DFT results

Within HSE06, boron phosphide in Fmm2 is found to have a computed electronic band gap of 0.44 eV. Experimentally, BP (F-43m) has a band gap of 2.0 eV (298 K). Within LDA, AlIn3 in I4/mmm is found to have a computed electronic band gap of 0.00 eV. C2GeSi in R3m (+2% (0001) biaxial strain) was studied in MS2, where its computed electronic band gap equals 0.83 eV. ilmenite-type cadmium metagermanate (fixed CdTiO3 cell) was studied in PBEsol, where its computed electronic band gap equals 1.30 eV. thallous chloride in Fm-3m (fixed CsCl cell) was studied in GW (G0W0 from PBE), where its computed electronic band gap equals 4.89 eV. Experiment gives unstrained TlCl (Pm-3m) a band gap of 3.22 eV (indirect). AgAlTe2 in I-42d was studied in HSE06@PBE, where its computed electronic band gap equals 2.01 eV. Experiment gives AgAlTe2 (I-42d) a band gap of 2.3 eV. Within PBE0@PBE, AlBN2 in R3m (-3% (11-20) biaxial strain) is found to have a computed electronic band gap of 4.96 eV. AgBiS2 in R-3m was studied in HSE06@PBE, where its computed electronic band gap equals 1.08 eV. Experimentally, AgBiS2 (alloy, Fm-3m) has a band gap of 0.98 eV (295 K, UV-Vis-NIR absorption). Within GW (G0W0 from PBE), InGaP2 in P3m1 is found to have a computed electronic band gap of 1.39 eV. When InGaP2 (alloy, F-43m) is measured, the band gap is 1.9 eV (295 K). CaLi2O4Pb in I-42m was studied in LDA, where its computed electronic band gap equals 1.59 eV. Within GFN1-xTB (tight binding), zinc-blende SiGe in F-43m is found to have a computed electronic band gap of 0.34 eV. Experimentally, Si0.5Ge0.5 (alloy, amorphous) has an optical gap of 1.43 eV (film, hydrogenated a-Si,Ge:H, about 50 at.% Ge, magnetron sputtered, Tauc plot). CdBeSSe in P3m1 was studied in HSE06@PBE, where its computed electronic band gap equals 2.87 eV. Within HSE06, SiC in P3m1 (at 7.5 GPa) is found to have a computed electronic band gap of 2.68 eV. In experiments on SiC (α, P63mc) at ambient pressure, the band gap is 3.1 eV (0 K). cubic perovskite CsCdBr3 in Pm-3m was studied in PBE0@PBE, where its computed electronic band gap equals 2.46 eV. Experiment gives CsCdBr3 (P63/mmc) an optical gap of 4.1 eV (experimental value quoted from earlier work). MgPb2Se2Te in I4/mmm was studied in LDA, where its computed electronic band gap equals 0.17 eV. CsN2 in I4/mmm was studied in PBE, where its computed electronic band gap equals 0.00 eV. Within PBEsol, zinc-blende GaP in F-43m (at 0.5 GPa) is found to have a computed electronic band gap of 1.45 eV. In experiments on GaP (F-43m), the band gap is 2.3 eV (p-type). GaBP2 in P-4m2 (+1% biaxial strain in the (001) plane) was studied in AM05, where its computed electronic band gap equals 0.40 eV. wurtzite MgTe in P63mc was studied in PBEsol, where its computed electronic band gap equals 2.41 eV. Measurements on MgTe (P63mc) find a band gap of 3.49 eV (β, wurtzite, direct). Ta2RuPt in I4/mmm was studied in AM05, where its computed electronic band gap equals 0.00 eV. zinc-blende InP in F-43m was studied in GW (G0W0 from LDA), where its computed electronic band gap equals 1.26 eV. When it is measured, the band gap is 1.34 eV (cubic, 293 K). ruthenium diselenide in Pnnm was studied in r2SCAN, where its computed electronic band gap equals 0.79 eV. Experiment gives RuSe2 (Pa-3) an optical gap of 1.0 eV (298 K). rock-salt strontium sulphide was studied in HSE06, where its computed electronic band gap equals 3.38 eV. As measured, SrS (Fm-3m) has a band gap of 4.1 eV (298 K). Within WC+SOC, phi-AgIn2 (pressurized to 4 GPa) is found to have a computed electronic band gap of 0.00 eV. As measured, AgIn2 (C16, I4/mcm) at ambient pressure has a band gap of 0 eV (a metal, no gap). Within HSE06@PBE, FHNa2 in P4/mmm is found to have a computed electronic band gap of 4.75 eV. FO3Rb in R3m was studied in LDA, where its computed electronic band gap equals 2.28 eV. zinc tin antimonide in I-42d was studied in mBJ, where its computed electronic band gap equals 0.50 eV. As measured, it has a band gap of 0.4 eV (chalcopyrite). C4Nb2TaV in I-4m2 was studied in RPBE, where its computed electronic band gap equals 0.00 eV. cadmium telluride (pressurized to 4.5 GPa) was studied in HSE03, where its computed electronic band gap equals 1.57 eV. Experimentally, CdTe (F-43m) at ambient pressure has a band gap of 1.49 eV (300 K). Within PW91, rock-salt RbF in Fm-3m is found to have a computed electronic band gap of 5.83 eV. In experiments on it, the band gap is 10.3 eV. ferroelectric lithium tantalate in R3c was studied in PBEsol, where its computed electronic band gap equals 3.70 eV. Experiment gives it a band gap of 4.71 eV (UV absorption edge). Within WC, Co2RhW in P4/mmm is found to have a computed electronic band gap of 0.00 eV.